DFT results

Formula  Symmetry  Case  Theory  Remark  Result  experimental value
hafnium dioxide  P42/nmc  -  r²SCAN  -  cell volume per atom 10.9 A^3/atom  HfO2 (P21/c): volume = 11.53 Å³/atom (diffraction)
Nb3TaAs2P2  Cm  (010) plane strained biaxially by +0.75%  PBEsol  -  energy relative to the unstrained structure 1.387 meV per atom; average in-plane stress (tensile positive) 2.042 GPa  -
zinc-blende ZnSe  -  -  HSEsol  -  calculated direct gap E_g,dir 2.380 eV  band gap = 2.7 eV (zincblende, 298 K)
InGaSb2  P3m1  -  LDA  -  ΔH_f -0.09 eV atom⁻¹  -
CdZnSe2  Pmc21  -  PET-MAD-S 1.6 (machine-learned potential)  -  cell volume per atom 25.6 A^3/atom  -
tin zirconium titanium oxide (Sn2ZrTiO6)  Pmm2  -  PBE  doubtful  m_h* (harmonic average over directions) 0.481 mₑ  -
iron nickel boride (FeNiB2)  Imma  -  MS2  -  net spin moment 0.22 μ_B/atom  -
La2NiZrO6  P4/mmm  -  PBEsol  -  cell volume per atom 12.7 A^3/atom  -
cobalt tungsten phosphide (CoWP)  Pnma  (001) plane strained biaxially by +3%  r²SCAN  -  electronic density of states near the Fermi level (within about 0.4 eV) 0.548 states/eV per atom  -
Al3As2Sb  Imm2  (001) plane strained biaxially by +2%  PBEsol  -  lowest optical phonon frequency at Γ (imaginary shown as negative) 74.20 1/cm  -
silver monohydride  P63mc  -  LDA  -  calculated band gap E_g 0.69 eV  -
tetragonal perovskite lead titanium oxide  -  (100) plane strained biaxially by -1.2%  revPBE  -  energy relative to the unstrained structure 1.377 meV per atom; average in-plane stress (tensile positive) -1.303 GPa  -
hcp elemental tin  -  at 3 GPa  BLYP  without LO-TO splitting  highest optical phonon frequency at Γ 96 1/cm  Sn (β-Sn, I41/amd): highest zone-centre phonon = 126.6 cm⁻¹ (Γ5 mode, zero-pressure value of fit to pressure data, Raman spectroscopy)
NiAs-type CuSn  -  -  PET-OMat-S (machine-learned potential)  without LO-TO splitting  highest optical phonon frequency at Γ 208 1/cm  -
NiAs-type manganese monoselenide  -  +0.5% [1-100] uniaxial strain  PBE  -  net spin moment 0.00 μ_B/atom  -
molybdenum rhenium sulfide (MoReS4)  P-3m1  at 0.5 GPa  rVV10  -  electronic density of states near the Fermi level (within about 0.4 eV) 0.446 states/eV per atom  -
lead tin titanium oxide (Pb2SnTiO6)  P21/c  -  SevenNet-0+D3(BJ) (machine-learned potential)  without LO-TO splitting  highest optical phonon frequency at Γ 746 1/cm  -
NbSbCl  R3m  -  PBE+D3(BJ)  -  average v_F 4.515 10⁵ m/s  -
indium aluminum nitride (In3AlN4)  R3m  -  CHGNet 0.3.0 (machine-learned potential)  -  cell volume per atom 14.7 A^3/atom  -
LiBO2  P21/c  -  GLLB-SC  -  m_e* 0.66 mₑ  -
Sn3ICl5  -  sheet  HSE06@PBE  -  calculated direct gap E_g,dir 3.085 eV  -
KCu4In6 intermetallic  P-6m2  -  PBEsol  doubtful  electronic density of states near the Fermi level (within about 0.4 eV) 0.331 states/eV per atom  -
wurtzite cadmium(II) selenide  P63mc  (11-20) plane strained biaxially by +1.6%  bond-order (force field)  -  energy relative to the unstrained structure 3.867 meV per atom; average in-plane stress (tensile positive) 1.395 GPa  -
GeSnO3  Amm2  -  PBEsol  doubtful: it includes the strain energy of another functional's geometry  ΔH_f -1.31 eV atom⁻¹  -